C6H8N6 (C2/c): calculated and measured properties

### Volume
| source | value | notes |
|---|---|---|
| r2SCAN+rVV10 | 8.61 Å³/atom | calculated |
| measured | 9.93 Å³/atom | 223 K, diffraction |
| measured | 9.08 Å³/atom | 173 K, diffraction |